crystal & symmetry & system & theory & result & experiment \\
\hline
Ba$_2$Ti$_2$Te$_5$ & P2$_1$/m & - & r2SCAN meta-GGA & crystallographic density D$_x$ 5.33 g/cm3; decomposition energy (negative if stable) 113 meV atom⁻¹; cohesive energy 4.06 eV per atom & - \\
YSbSe$_4$ & Cc & - & r2SCAN+rVV10 & ΔE$_f$ -1.04 eV per atom & - \\
H-form tetraphosphorus decaoxide & - & - & r2SCAN+rVV10 & volume 13.6 Å³/atom & volume 14.48 Å³/atom (diffraction) \\
Y$_2$Zn$_2$O$_5$ & C2/c & - & the learned potential PET-MAD, at its own relaxed structure and not DFT's & MLIP-relaxed volume 13.93 Å³/atom; ML-potential energy of formation for structures optimised with the same potential -2.805 eV per atom; MLIP energy above competing phases (MLIP-relaxed structures) 97 meV atom⁻¹ & - \\
Ru$_3$Si & Pmma & - & r2SCAN meta-GGA & crystallographic density D$_x$ 10.61 g/cm3; decomposition energy (negative if stable) 36 meV atom⁻¹; cohesive energy 6.18 eV per atom; density of states at the Fermi level 0.47 per eV per atom & - \\
ZrNb2MoAs4 & Pm & (011) surface & r2SCAN meta-GGA & surface energy per unit area 1.37 J m⁻² & - \\
FeInZr$_2$AsO$_5$ & P2$_1$/c & - & r2SCAN meta-GGA & ΔE$_f$ -2.52 eV per atom & - \\
Fe$_2$Al$_5$Ge$_3$ & Cm & - & r2SCAN meta-GGA & net spin moment 0.00 μ_B/atom & - \\
LaBi$_2$ScO$_6$ & P2$_1$ & - & r2SCAN+rVV10 & volume 14.8 Å³/atom & - \\
SnVO$_3$F & P2$_1$ & - & r2SCAN+rVV10 & crystallographic density D$_x$ 5.75 g/cm3; decomposition energy (negative if stable) 26 meV atom⁻¹; cohesive energy 5.43 eV per atom; density of states at the Fermi level 0.08 per eV per atom & - \\
Zn$_2$NiPtS$_4$ & P4$_2$nm & - & r2SCAN+rVV10 & calculated bandgap energy 0.00 eV & - \\
NaZnAl$_2$N$_3$ & Pnc2 & - & r2SCAN meta-GGA & net spin moment 0.00 μ_B/atom & - \\
Sc$_2$GeS$_5$ & C2/m & - & r2SCAN+rVV10 & net spin moment 0.00 μ_B/atom & - \\
ZnRuF$_7$ & Cmmm & - & r2SCAN+rVV10 & crystallographic density D$_x$ 4.50 g/cm3; decomposition energy (negative if stable) 292 meV atom⁻¹; cohesive energy 3.50 eV per atom; density of states at the Fermi level 0.24 per eV per atom & - \\
Nb3N4 & P63/m & - & r2SCAN meta-GGA & net spin moment 0.00 μ_B/atom & - \\
Li$_6$ScMg$_6$AlP$_8$ & F$\bar{4}$3m & - & r2SCANh & net spin moment 0.00 μ_B/atom & - \\
AlV8N9 & P63/mmc & - & r2SCAN meta-GGA & crystallographic density D$_x$ 6.13 g/cm3; decomposition energy (negative if stable) 31 meV atom⁻¹; cohesive energy 6.02 eV per atom; density of states at the Fermi level 0.08 per eV per atom & - \\
Be7Si2O11 & C222 & - & HSE06 hybrid DFT & calculated minimum direct energy gap 8.36 eV & - \\
CoPd$_2$HfO$_6$ & P$\bar{1}$ & - & r2SCAN+U & net spin moment 0.00 μ_B/atom & - \\
MoAl4C3 & P63/mmc & - & r2SCAN meta-GGA & ΔE$_f$ -0.05 eV per atom & - \\
In$_4$WO$_5$ & P2$_1$/c & - & r2SCAN+rVV10 & volume 16.0 Å³/atom & - \\
BaSrTiF$_6$ & Imm2 & - & r2SCAN+U & volume 15.6 Å³/atom & - \\
ZnRh$_2$SnO$_6$ & C2/m & - & r2SCAN+rVV10 & crystallographic density D$_x$ 7.07 g/cm3; decomposition energy (negative if stable) 48 meV atom⁻¹ & - \\
CrGe3 & Pmma & no spin & r2SCAN meta-GGA & volume 20.0 Å³/atom & - \\